{"formula": "GdCrS3", "sg": "Pnma", "xc": "DFT (PBE)", "volume [Å³ per atom]": 18.3}
{"formula": "AuAlS2", "sg": "P63/mmc", "xc": "r2SCAN meta-GGA", "theoretical minimum direct band gap [eV]": 2.22}
{"formula": "Ag2HgO2", "sg": "P43212", "xc": "r²SCAN+rVV10", "net spin moment [μB per atom]": 0.00}
{"formula": "LiTaOsSi", "sg": "F-43m", "xc": "DFT (PBE)", "enthalpy of formation [eV per atom]": -0.46}
{"formula": "TiVCSe", "sg": "P-3m1", "xc": "DFT (PBE)", "K0 [GPa]": 168}
{"formula": "Pr5Si3O12N", "sg": "Pm", "xc": "r2SCAN meta-GGA", "enthalpy of formation [eV per atom]": -3.37}
{"formula": "Fe2NbVO6", "sg": "R3", "xc": "r2SCAN meta-GGA", "enthalpy of formation [eV per atom]": -2.22}
{"formula": "NaNO2", "sg": "Imm2", "xc": "r²SCAN+rVV10", "shear modulus G [GPa]": 13, "modulus of elasticity [GPa]": 35}
{"formula": "Li3SbS4", "sg": "R3c", "xc": "DFT (PBEsol)", "calculated density [g/cc]": 2.67}
{"formula": "Sr3BiMnF5", "sg": "P4/nmm", "xc": "r²SCAN with spin-orbit coupling, self-consistent", "self-consistent r2SCAN magnetocrystalline anisotropy constant K [MJ/m³]": 1.45, "magnetocrystalline anisotropy energy per magnetic site in r2SCAN with self-consistent spin-orbit coupling [meV]": 1.712}
{"formula": "CuF2", "sg": "P42/n", "xc": "constrained RPA (on PBEsol's bands without spin)", "U_cRPA (frontier d bands) [eV]": 8.2, "cRPA Hund's coupling J for the frontier d bands [eV]": 0.65, "U/W (cRPA, frontier d bands)": 3.09, "ratio (cost of electron transfer between two ions)/(orbital broadening by hopping)": 3.71}
{"formula": "Li2WCl6", "sg": "P-1", "xc": "r²SCAN+U", "theoretical energy band gap [eV]": 1.12}
{"formula": "spinel MgTi2O4", "xc": "r2SCAN meta-GGA", "calculated density [g/cc]": 4.01, "lab value": "density = 4.05 g/cm³ (spinel, pycnometry)"}
{"formula": "MnScO3", "sg": "R3", "xc": "r2SCAN meta-GGA", "theoretical minimum direct band gap [eV]": 0.53}
{"formula": "SrIn4", "sg": "P21/c", "xc": "r2SCAN meta-GGA", "net spin moment [μB per atom]": 0.00}
{"formula": "Ti2PbBi", "sg": "P-6m2", "xc": "r2SCAN meta-GGA", "calculated density [g/cc]": 9.04, "cohesive energy of the solid [eV per atom]": 3.81, "total density of states (TDOS) at EF [per eV per atom]": 0.72}
{"formula": "CsPd3Bi5", "sg": "P6/mmm", "xc": "r2SCAN meta-GGA", "enthalpy of formation [eV per atom]": -0.30}
{"formula": "ordered KTa0.5Nb0.5O3", "sg": "R3m", "xc": "r2SCAN meta-GGA", "calculated density [g/cc]": 5.79, "decomposition energy (negative if stable) [meV/atom]": 3, "cohesive energy of the solid [eV per atom]": 6.16}
{"formula": "Fe2NiIrPt", "sg": "Cm", "xc": "r2SCAN meta-GGA", "enthalpy of formation [eV per atom]": -0.14}
{"formula": "GdRu2AlC", "sg": "Cmcm", "xc": "r2SCAN meta-GGA", "net spin moment [μB per atom]": 0.00}
{"formula": "LiTcPt2", "sg": "P-6m2", "xc": "r2SCAN meta-GGA", "net spin moment [μB per atom]": 0.00}
{"formula": "LiCoF4", "sg": "P21/c", "xc": "r2SCAN meta-GGA", "volume [Å³ per atom]": 10.6, "lab value": "volume = 10.65 Å³/atom (diffraction)"}
{"formula": "CoPa2O6", "sg": "Immm", "xc": "r²SCAN+U", "net spin moment [μB per atom]": 0.00}
{"formula": "Ni6Ge2Si", "sg": "P-62m", "xc": "r2SCAN meta-GGA", "calculated density [g/cc]": 8.40, "decomposition energy (negative if stable) [meV/atom]": -13, "cohesive energy of the solid [eV per atom]": 4.85, "total density of states (TDOS) at EF [per eV per atom]": 0.26}